First-principles data

| compound | space group | case | method | remark | calculated band gap Eg [eV] | experimental value |
|---|---|---|---|---|---|---|
| Ta2O5 | C2/m | -0.75% biaxial strain in the (010) plane | r2SCAN meta-GGA | doubtful: it relaxed to a cell whose proportions differ from the given one's by over 8% | 3.6 | unstrained Ta2O5 (Amm2): band gap 4.0 eV (powder, diffuse reflectance) |
| NiAs-type MgTe | P63/mmc | - | HSE06 hybrid DFT | - | 1.5 | MgTe (phase not stated): band gap 3.5 eV (approximate value) |
| SnPb₂STe₂ | C2/m | ordered C2/m structure | HSE12 | - | 0.5 | - |
| body-centered cubic Au | - | - | GW (G0W0@PBE) | - | 0.0 | Au (Fm-3m): band gap 0 eV (a metal, no gap) |
| CaGe2O5 | P-1 | - | LC-ωPBE | - | 10.3 | - |
| PdSnSe₄ | C2/m | initial symmetry C2/m | PBE0 | - | 0.9 | - |
| Cs₂TaCl₆ | P3̄m1 | at the lattice parameters of Cs₂TaBr₆ | DFT (PBEsol) | - | 0.0 | - |
| CsKPdSi₂ | P6̄m2 | - | HSE12 | - | 1.2 | - |
| TiRh4Al5 | P4/mmm | -2.25% biaxial strain in the (001) plane | r2SCAN meta-GGA | - | 0.0 | - |
| cinnabar (HgS) | P3221 | at 0.5 GPa | DFT-LDA | - | 1.4 | HgS (α (cinnabar, hexagonal), P3121) at ambient pressure: band gap 2.0 eV |
| Y₂Ag₄In₃ | P3̄m1 | - | DFT (PBEsol) | - | 0.0 | - |
| Sc₃AsS | P2₁/m | - | HSE06 hybrid DFT | - | 0.0 | - |
| C₃H₉IGe | P2₁/m | - | HSE06+D3(BJ) | - | 5.1 | - |
| HgBe₃S₃Te | P3m1 | - | WC | - | 0.5 | - |
| HgSnSeTe | P6₃mc | - | N12-SX | - | 0.6 | - |
| W₂MoCo₂Ni₇ | C2/m | biaxial ε∥ = -1.5%, (010) plane | r2SCAN meta-GGA | - | 0.0 | - |
| CoPtAuAgSn₄ | Cm | at the lattice parameters of CoNiAuAgSn₄ | HISS | - | 0.0 | - |
| CoTa₂Ge₂ | C2/m | - | DFT-LDA | - | 0.0 | - |
| BaPb3S4 | Cmmm | - | HSEsol | - | 1.3 | - |
| Nb2MoRu4Ag | P4/mmm | -3% biaxial strain in the (001) plane, other dimensions held | rMS-RPBEl | - | 0.0 | - |
| Zr₂OF₅ | Imm2 | at the lattice parameters of Ti₂OF₅ | PBEsol+U | - | 0.0 | - |
| C18H8N4O2 | C2/m | at 1.5 GPa | SG4 | - | 1.2 | - |
| TaVAu₄Ni₂ | C222 | - | HSEsol | - | 0.0 | - |
| La₃AsS₃ | P2₁/m | +1.6% uniaxial deformation along [001], cell otherwise fixed | SCAN0 | - | 1.7 | - |
| BaScSnF | P4/nmm | - | B1WC | - | 1.1 | - |
| Ca2PtAu | Amm2 | +2.4% uniaxial strain along [100], other dimensions held | DFT (PBEsol) | - | 0.0 | - |
| BaRhSO₆ | P312 | - | HSEsol | doubtful: the cells may differ in a second way, such as a distortion that only some of them made, so their differences needn't come from the stated change | 0.0 | - |
| F | R-3m | at 8 GPa | DD-RSH-CAM | - | 11.6 | - |
| Sr4Zr3TiO12 | P4/mmm | at 2 GPa | r2SCAN meta-GGA | - | 2.3 | - |
| In2Ge2O7 | Fd-3m | +1.5% biaxial strain in the (111) plane | PBE0 | - | 3.7 | unstrained In2Ge2O7 (C2/m): band gap 4.43 eV |
| Ag2CdSiS2Se2 | C2 | - | r2SCANh | - | 1.7 | - |
| Rh₂CoBi | I4/mmm | collinear up-up-down state | DFT-LDA | - | 0.0 | - |